Simulation summary

cubic MoC (at 3 GPa) was studied in revTPSS, where its density of electronic states g(E) within roughly 0.2 eV on either side of the Fermi level equals 0.621 states/eV per atom and its ⟨v_F⟩ equals 5.874 10⁵ m/s.

Experiment gives MnCuAs (Pnma) an ordered moment of 4.3 μB (for Mn, give or take 0.2, at 6 K, by neutron diffraction, on a single crystal of Cu₀.₉₈Mn₀.₉₆As). Within DFT-PBEsol, MnCuAs (space group Pmm2, #25) (+0.5% biaxial strain in the (001) plane) is found to have a density of electronic states g(E) within roughly 0.2 eV on either side of the Fermi level of 0.623 states/eV per atom, a spin polarization around the Fermi energy of 11.81 %, a largest on-site spin moment of 3.254 μ_B, an E_strained − E_unstrained of 0.292 meV/atom and an average in-plane stress (tensile positive) of 0.922 GPa.

Within DFT (LDA), CuPd₃ (space group Cmmm, #65) is found to have a density of electronic states g(E) within roughly 0.2 eV on either side of the Fermi level of 1.097 states/eV per atom.

Within DFT (LDA), a sheet of ZrTiTe4 (-3% biaxial strain in its plane) (remark: doubtful) is found to have a density of electronic states g(E) within roughly 0.2 eV on either side of the Fermi level of 0.456 states/eV per atom.

Cu₂HfSc (space group P4/mmm, #123) (-0.5% uniaxial strain along [100]) was studied in AM05, where its density of electronic states g(E) within roughly 0.2 eV on either side of the Fermi level equals 1.119 states/eV per atom.

LiMg2 (space group P-3m1) (+1.5% uniaxial strain along [11-20]) was studied in DFT-PBEsol, where its density of electronic states g(E) within roughly 0.2 eV on either side of the Fermi level equals 0.425 states/eV per atom, its E_strained − E_unstrained equals 0.596 meV/atom and its σ (uniaxial, tension positive) equals 0.346 GPa.

Within DFT-PBEsol, ordered In₀.₇₅Ga₀.₂₅S (space group Cmmm, #65) (on the lattice of In3GaSe4) is found to have a density of electronic states g(E) within roughly 0.2 eV on either side of the Fermi level of 0.314 states/eV per atom.

SnGe (space group Imm2) (+1% biaxial strain in the (010) plane) was studied in DFT (LDA) (remark: doubtful), where its density of electronic states g(E) within roughly 0.2 eV on either side of the Fermi level equals 0.131 states/eV per atom.

As measured, FePd (CuAu (L1_0) type, ordered, P4/mmm) has an ordered moment of 2.9 μB (for Fe, extrapolated to 0 K, neutron diffraction and magnetization). Within optB86b-vdW, FePd (space group C2/m, #12) is found to have a density of electronic states g(E) within roughly 0.2 eV on either side of the Fermi level of 0.670 states/eV per atom, a ⟨v_F⟩ of 3.779 10⁵ m/s, a spin polarization around the Fermi energy of -60.35 % and a largest on-site spin moment of 2.832 μ_B.

A free-standing 2D crystal of SnCdS₃ was studied in PBE+D3, where its density of electronic states g(E) within roughly 0.2 eV on either side of the Fermi level equals 0.331 states/eV per atom.

Within DFT-PBE, Ni₃CoGe₂Si₂ (space group Pm, #6) (-1.5% biaxial strain in the (001) plane) is found to have a density of electronic states g(E) within roughly 0.2 eV on either side of the Fermi level of 0.311 states/eV per atom, an E_strained − E_unstrained of 5.072 meV/atom and an average in-plane stress (tensile positive) of -4.197 GPa.

Within optB88-vdW, HfTi2N3 (space group P-3m1) is found to have a density of electronic states g(E) within roughly 0.2 eV on either side of the Fermi level of 0.357 states/eV per atom.

VPbS2 (space group P63/mmc) (-3% biaxial strain in the (11-20) plane) was studied in DFT-PBEsol (remark: doubtful), where its density of electronic states g(E) within roughly 0.2 eV on either side of the Fermi level equals 0.285 states/eV per atom.

ordered W₀.₅Mo₀.₅N (space group Pmm2, #25) (-0.75% uniaxial strain along [100]) was studied in r²SCAN+SOC, where its density of electronic states g(E) within roughly 0.2 eV on either side of the Fermi level equals 0.513 states/eV per atom and its ⟨v_F⟩ equals 5.382 10⁵ m/s.

Ni₃PtGeSi₃ (space group Pm, #6) (+1% biaxial strain in the (001) plane) was studied in DFT-PBE, where its density of electronic states g(E) within roughly 0.2 eV on either side of the Fermi level equals 0.283 states/eV per atom.

Within LAK, TaBiC₂ (space group P6₃mc, #186) (remark: doubtful) is found to have a density of electronic states g(E) within roughly 0.2 eV on either side of the Fermi level of 0.146 states/eV per atom.

Bi₂GaTl (space group P3m1, #156) was studied in DFT-PBEsol, where its density of electronic states g(E) within roughly 0.2 eV on either side of the Fermi level equals 0.212 states/eV per atom.

Within LAK, ordered Ga₀.₂₅Al₀.₇₅Sb (space group Pmm2, #25) (at 4 GPa) (remark: doubtful: the k-mesh, or the interpolation on it, may be too coarse) is found to have a density of electronic states g(E) within roughly 0.2 eV on either side of the Fermi level of 0.434 states/eV per atom.

Within r²SCAN+rVV10, InGa2N2Sb (space group Imm2) is found to have a density of electronic states g(E) within roughly 0.2 eV on either side of the Fermi level of 0.165 states/eV per atom.

Within DFT-PBEsol, NiTaSi₂ (space group I4/mmm, #139) is found to have a density of electronic states g(E) within roughly 0.2 eV on either side of the Fermi level of 0.743 states/eV per atom and a ⟨v_F⟩ of 3.022 10⁵ m/s.

Within DFT-PBEsol, CrZr₂B₂ (space group P4/mbm, #127) (+3% biaxial strain in the (001) plane) (remark: not the ground state) is found to have a density of electronic states g(E) within roughly 0.2 eV on either side of the Fermi level of 0.689 states/eV per atom, a spin polarization around the Fermi energy of -47.86 % and a largest on-site spin moment of 1.096 μ_B.

Within DFT-PBEsol, ordered AlAs₀.₅Sb₀.₅ (space group P4/mmm, #123) is found to have a density of electronic states g(E) within roughly 0.2 eV on either side of the Fermi level of 0.513 states/eV per atom and a ⟨v_F⟩ of 6.465 10⁵ m/s.

Within DFT-r2SCAN, Ni₂YGe₂ (space group I4/mmm, #139) is found to have a density of electronic states g(E) within roughly 0.2 eV on either side of the Fermi level of 0.614 states/eV per atom.

Within DFT (LDA), OsNbLi₂O₆ (space group R3, #146) (+2.4% biaxial strain in the (0001) plane, other dimensions held) is found to have a density of electronic states g(E) within roughly 0.2 eV on either side of the Fermi level of 0.543 states/eV per atom and an average in-plane stress (tensile positive) of 6.465 GPa.